## Cs2Ba3(P2O7)2 in P212121
AM05 results
a-axis length: 8.978 angstrom
b-axis length: 9.789 angstrom
c: 18.796 angstrom
observed: a = 9.017, b = 9.606, c = 18.689 Å (296 K, diffraction, on the paper's own axes)

## perovskite potassium zinc fluoride
revPBE results
average volume per atom: 14.7 A^3/atom
observed: volume = 13.29 Å³/atom (diffraction)

## sillenite-type Bi<sub>12</sub>GeO<sub>20</sub>
r2SCAN+rVV10 results
bulk elastic modulus: 68 GPa
observed: bulk modulus = 63.3 GPa

## Li<sub>2</sub>In<sub>2</sub>SiS<sub>6</sub> in Cc, structure from r2SCAN relaxation
DFT-HSE06 results
calculated minimum direct band gap: 3.26 eV
observed: band gap = 3.61 eV

## zinc-blende CdS in F-43m
r2SCANh results
calculated minimum direct band gap: 2.13 eV
observed: band gap = 2.42 eV (sphalerite, 298 K)

## rubidium hexaiodotellurate in Fm-3m
vdW-DF2 results
average volume per atom: 48.2 A^3/atom

## Y<sub>2</sub>Mo<sub>4</sub>O<sub>15</sub> in P2<sub>1</sub>/c
MS2 results
calculated minimum direct band gap: 3.68 eV

## half-Heusler ErPdBi
HSEsol results
remark: 4f levels left out
calculated minimum direct band gap: 0.26 eV

## magnesium chromite in Cmcm
HSE06+D3 results
site-resolved spin magnetic moment of Cr: 2.38 μB
observed: MgCr2O4 (phase not stated): ordered moment = 2.63 μB (for Cr, 4.2 K)

## orthorhombic lead bromide
AM05 results
heat of formation: -0.89 eV/atom
observed: formation enthalpy = -0.9584 eV/atom (298 K)

## alpha-BiB3O6 in C2, on the r2SCAN structure
AFQMC results
remark: in a supercell of 10 atoms, carried to the infinite crystal by the RPA
average volume per atom: 11.2 A^3/atom
observed: volume = 11.13 Å³/atom (diffraction)

## CeOs4P12 in Im-3
SCAN results
net spin moment: 0.00 μB/atom

## MgAl2O4 spinel in Fd-3m, on the r2SCAN structure
RPA results
heat of formation: -3.36 eV/atom
observed: formation enthalpy = -549.5 kcal/mol (spinel, 298.15 K, activity-corrected Al-Mg melt equilibrium)

## chromium(II) chloride in Pnnm
DFT-PBEsol results
site-resolved spin magnetic moment of Cr: 3.24 μB
observed: ordered moment = 3.86 μB (distorted rutile, for Cr)

## half-Heusler TiNiSb
OFR2 results
net spin moment: 0.00 μB/atom

## Li2WO4 in R-3
revPBE+D3 results
heat of formation: -2.20 eV/atom
observed: formation enthalpy = -1603.7 kJ/mol (hexagonal, 298 K)

## scheelite-type lithium gadolinium fluoride
r2SCAN+rVV10, with HSE06's ε∞ results
low-frequency dielectric constant: 7.9

## yttrium gallium garnet in Ia-3d
B3LYP results
remark: of the electrons alone, at long wavelengths
refractive index: 1.91
optical anisotropy Δn: 0.000
observed: refractive index = 1.93 (single crystal, at 633 nm)

## xenotime yttrium phosphate, structure from r2SCAN relaxation
G0W0 from PBE results
calculated minimum direct band gap: 8.96 eV
observed: optical gap = 8.55 eV (powder, 7 K, exciton peak in VUV luminescence excitation spectrum)

## tetragonal PbTiO3 in P4mm, on the r2SCAN structure
HISS results
calculated minimum direct band gap: 4.51 eV

## EuOs<sub>4</sub>Sb<sub>12</sub> in Im-3
DFT-PBEsol results
heat of formation: -0.16 eV/atom

## KCu<sub>4</sub>AsS<sub>4</sub> in P2<sub>1</sub>
BLYP results
remark: it relaxed far from the starting structure
average volume per atom: 23.0 A^3/atom
observed: volume = 19.65 Å³/atom (293 K, diffraction)

## GdRh2Si2 in I4/mmm
AM05 results
a-axis length: 4.015 angstrom
c: 9.970 angstrom
observed: a = 4.042, c = 9.986 Å (ThCr2Si2-type tetragonal, powder X-ray diffraction)

## NaAsSe2 in Pbca
BLYP results
calculated minimum direct band gap: 1.23 eV
observed: NaAsSe2 (Pc): band gap = 1.75 eV (powder, optical absorption edge)

## cubic perovskite cesium calcium chloride in Pm-3m
optB86b-vdW results
heat of formation: -2.54 eV/atom

## TlTaS<sub>3</sub> in Pnma
MS2 results
calculated band gap: 0.57 eV
observed: optical gap = 0.78 eV (at an unstated temperature)

## Sn<sub>2</sub>Ta<sub>2</sub>O<sub>7</sub> in Fd-3m, structure from r2SCAN relaxation
G0W0 from HSE06 results
calculated minimum direct band gap: 2.98 eV

## BaSm<sub>2</sub>Ti<sub>4</sub>O<sub>12</sub> in Pm
DFT-PBEsol results
heat of formation: -3.31 eV/atom

## Cr2(SO4)3 in R-3
DFT-PBE results
a-axis length: 8.241 angstrom
c: 22.280 angstrom
observed: a = 8.124, c = 21.944 Å (diffraction)

## rock-salt RbBr in Fm-3m
vdW-DF2 results
TO phonon wavenumber at the Brillouin zone centre: 90.2 cm^-1
observed: zone-centre TO phonon = 92.5 cm⁻¹ (NaCl type, infrared absorption)

## B1 lanthanum monosulfide
MS2 results
remark: without LO-TO splitting
highest phonon wavenumber at q = 0 (without LO–TO splitting): 262 cm^-1

## nickel orthotellurate in R3, based on the r²SCAN + U crystal structure
mBJ results
calculated band gap: 2.92 eV
observed: optical gap = 2.6 eV (roughly, the onset of strong interband transitions, at 4.2 and 300 K, from optical transmittance, on a single crystal)